Computed values

* Sr4BiSb [I4mm], (100) facet, slab thickness = 10.0 Å: vdW-DF-cx (remark: doubtful: it includes the strain energy of another functional's geometry) surface energy 0.72 J/m2
* Cs3TlSn2Cl12 [P-4m2]: r2SCAN density 3.777 g/cm³, mean distance to the nearest neighbour 2.717 Å, lattice constant a 7.333 Å, lattice constant c 10.35 Å, mean distance from Tl to its 12 nearest neighbours 3.629 Å, mean distance from Cs to its 12 nearest neighbours 3.680 Å
* β-Ge3N4 [P63/m]: PBE calculated smallest direct gap 1.865 eV
* zinc-blende aluminum phosphide: PBE volume 20.9 Å³/atom
* InGaAlP3 [Cm], (010) surface, 5.9 Å film: PET-OMat-S (machine-learned potential) surface energy 0.76 J/m2
* CoNiSi2 [P21]: r2SCAN formation energy -0.45 eV/atom
* MoGeSi [I4mm], substitutional Sb on the Ge site (Sb_Ge), substituted fraction x = 1/9: PBE (remark: doubtful: it includes the strain energy of another functional's geometry) substitution energy 1.26 eV
* SnGe4SiN8 [C2/m], C substituting for N (next to 3 Ge and 1 Si), 6.25% C: PBEsol (remark: doubtful) net spin moment of the cell 0.374 μB, largest spin moment on one atom 0.112 μB
* rock-salt lead selenide, (001) facet, slab thickness = 9.2 Å: r2SCAN+rVV10 (remark: doubtful: it includes the strain energy of another functional's geometry) surface energy 0.40 J/m2
* Pt2Si [I4/mmm]: SevenNet-l3i5 (machine-learned potential) (remark: doubtful) volume 15.8 Å³/atom [observed: volume 15.49 Å³/atom (diffraction)]
* SnCuO2 [P4mm], nanosheet, 1L: PBE+D3(BJ) mean distance to the nearest neighbour 2.023 Å, height between the outermost atoms 1.566 Å, lattice constant a 3.821 Å
* lithium hexafluorohafnate (Li2HfF6) [P-31m], (11-20) facet, slab thickness = 10.1 Å: PBE mean distance to the nearest neighbour 1.930 Å, distance between the film's outermost nuclei 9.373 Å, shortest distance between two atoms 1.709 Å
* CoNiSi4 [R-3m], neutral Ni on the Si site (Ni_Si) (10-fold site), 24-atom supercell, referenced to the pure elements: PET-OMat-S (machine-learned potential) formation energy 0.68 eV
* HfC [I4/mmm], N substituting for C, under +0.5% of biaxial strain in the (001) plane, 1 in 16: PBEsol density of states within about 0.4 eV of the Fermi level 0.146 states/eV per atom
* Nb2WRuN3 [Imm2], (100) facet, slab thickness = 6.3 Å: PBEsol surface energy 1.82 J/m2
* NaCl-type terbium nitride, (001) facet, slab thickness = 4.9 Å: WC magnetic moment 3.02 μB/atom